Calculated properties

Formula  Symmetry  lab value  Theory  Result
Li5CoH8  Cmmm  -  r²SCAN  electron DOS mass m_de 1.1 m0; effective density of states for electrons at T = 300 K 2.8e+19 per cm³; energy of the next conduction band above the lowest one 0.28 eV; hole eff. mass 5.8 m0; hole DOS effective mass 10 m0; effective valence band density of states (300 K) 8.5e+20 per cm³
Rb2UO2Cl4  C2/m  -  r2SCAN+rVV10  average Rb Bader charge 0.88 e; average U Bader charge 2.87 e; average O Bader charge -0.94 e; average Cl Bader charge -0.69 e
Sc3NiRu2In3  #189  -  r²SCAN  avg. Im ε_inter for λ from 800 to 2500 nm 46
Ta2Co3Ga  #194  -  r²SCAN  Ga 4p electron count per atom (filled states) 2.8; centroid of the occupied Ga 4p PDOS (E_F = 0) -3.71 eV
CaZnSn  P63/mmc  CaZnSn (P63mc): volume = 23.86 Å³/atom (diffraction)  r²SCAN  mean atomic volume 25.1 Å3/atom
K2PbBe2F8  #166  -  r2SCAN shifted to the HSE06 gap + spin-orbit coupling  E_onset (direct absorption, α = 1/μm) 6.53 eV; calculated E_onset − E_g 0.09 eV; E_onset (direct absorption, α = 10/μm) 6.53 eV; direct absorption coefficient at 589 nm 0.00 per μm; ideal solar cell efficiency for a 0.5 μm thick absorber with direct absorption only 0.0 %
ScNiAs  #62  -  r²SCAN  C11 225 GPa; C12 83.6 GPa; C13 80.7 GPa; C22 239 GPa; C23 108 GPa; C33 240 GPa
YbMgH4  #36  -  r²SCAN  ΔE_f -0.46 eV atom⁻¹
BaAuIn4  #63  -  r²SCAN  density of states at the Fermi level 0.29 per eV per atom
Ti4Mo3Rh  #47  -  r²SCAN  C11 253 GPa; C12 150 GPa; C13 160 GPa; C22 240 GPa; C23 168 GPa; C33 247 GPa
Na2PrHoS4  #10  -  r²SCAN  effective hole mass along a direction tilted 4° from the normal to the b–c plane 1.3 m0; m_h* along b 1.3 m0; valence-band hole effective mass at an angle of 4° to c 1.4 m0
CsCuIF  #156  -  r2SCAN + spin-orbit coupling  VB spin splitting 0.00 meV; CB spin splitting 0.00 meV; spin-splitting coefficient α for conduction electrons 0.07 eV Å